GaAlSb2 in P3m1 by PET-MAD-S 1.6 (machine-learned potential) -> bulk modulus B 50 GPa
TiInP2 in P4/mmm by rVV10 -> bulk modulus B 91 GPa
Al6ScInN8 in R-3m by SevenNet-0+D3(BJ) (machine-learned potential) -> bulk modulus B 222 GPa
rock-salt ScN by DFT-PBEsol -> bulk modulus B 214 GPa [measured: bulk modulus 221 GPa (powder, synchrotron XRD in a diamond anvil cell to 53.9 GPa)]
fcc Ag by GFN1-xTB (tight binding) -> bulk modulus B 113 GPa [measured: bulk modulus 100 GPa (fcc, commercial purity)]
LiPbI3 in Pm-3m by DFT (LDA) -> bulk modulus B 20 GPa
Al2NP in P-4m2 by DFT (LDA) -> bulk modulus B 130 GPa
CsCl-type RuAl by DFT (r2SCAN) -> bulk modulus B 224 GPa [measured: bulk modulus 208 GPa]